Calculated properties

At the PBE level, gamma-trigermanium tetranitride (space group Fd-3m, cubic) shows a lowest Γ-point phonon frequency excluding acoustic modes (imaginary reported as negative) of 144.4 cm⁻¹, an orientationally averaged electronic relative permittivity εr,∞ of 7.075, a zero-frequency electronic refractive index (directional average) of 2.660 and a refractive index difference ne − no of 0.000. As measured, it has a refractive index of 2.4 (Brillouin scattering combined with laser ultrasonics).

According to PBE, hexagonal ZrNbN2 (zirconium niobium nitride) (space group P-6m2, hexagonal) ((0001) biaxial strain, ε = +3%) has a lowest Γ-point phonon frequency excluding acoustic modes (imaginary reported as negative) of 136.6 cm⁻¹.